- YBa2Cu3O7 (space group Pmmm), +0.5% biaxial strain in the (001) plane: r2SCAN V/N 13.3 A^3/atom [experimental value: unstrained YBa2Cu3O7 (Pmmm): volume 13.25 Å³/atom (diffraction)]
- Cs4Au6S5 (space group P31m), +4.5% biaxial strain in the (0001) plane: PBEsol+D3(BJ) (remark: doubtful: it relaxed to a cell whose proportions differ from the given one's by over 8%) V/N 27.6 A^3/atom [experimental value: unstrained Cs4Au6S5 (P31m): volume 32.04 Å³/atom (diffraction)]